Calculated properties

According to revPBE, GaAl$_2$Sb$_2$As (Imm2) has a calculated minimum direct energy gap of 0.443 eV.
At the GGA-PBEsol level, WNbAl6 (C2/m) shows a formation energy from the elements of -0.27 eV atom⁻¹.
According to revTPSS, Ag7In5 (Imm2) has a calculated band-gap energy of 0.00 eV.
At the HSE level, TiSi$_2$O$_6$ (C222) (applied [001]–[100] shear of +1.5%) shows a calculated minimum direct energy gap of 5.947 eV.
At the r²SCAN level, ZrTa$_5$C$_6$ (P$\bar{3}$m1) (+2% strain applied along the [11$\bar{2}$0] axis) shows an average lateral strain of -0.458 %.
At the GGA-PBEsol level, SnZnTe2 (P-4m2) shows a formation energy from the elements of -0.10 eV atom⁻¹.
At the GGA-PBEsol level, Ta$_5$Nb (P2/m) (-1.2% strain applied along the [001] axis) shows a Fermi-level density of states of 1.273 states/eV per atom, an E(ε) − E(0) of 1.641 meV per atom and a uniaxial tensile stress (negative in compression) of -2.373 GPa.
According to PBE+D3(BJ), CdSnCu$_2$S$_4$ (C2) (remark: doubtful) has a formation energy from the elements of -0.34 eV atom⁻¹.
According to MS2, HfMo (Pm-3m) has an atomic volume of 17.8 Å³/atom.
At the r2SCAN+rVV10 level, AlPN$_2$ (P$\bar{6}$m2) (constrained to the AlBN$_2$ lattice) shows a N(E) within ~0.2 eV of E$_F$ of 0.301 states/eV per atom and a ⟨v$_F$⟩ of 7.167 10⁵ m/s.
In the lab, unstrained HfAl2 (P63/mmc) shows a = 5.241, c = 8.674 Å (powder X-ray diffraction) and a density of 7.532 g/cm³ (X-ray). According to GGA-PBEsol, C14 HfAl2 (P63/mmc) (+1.6% biaxial strain in the (0001) plane) has a unit-cell parameter a of 5.292 angstrom, a lattice parameter c of 8.568 angstrom, a volumetric mass density of 7.429 g/cm³, an average nearest-neighbor distance of 2.755 angstrom, a smallest first-neighbour distance of aluminum of 2.571 angstrom and a distance from Al to its farthest first-shell neighbor of 2.721 angstrom.
According to GGA-PBEsol, MgCdSn2O6 (R3) (+2% biaxial strain in the (0001) plane, other dimensions held) has an effective mass of electrons of 0.21 m_0.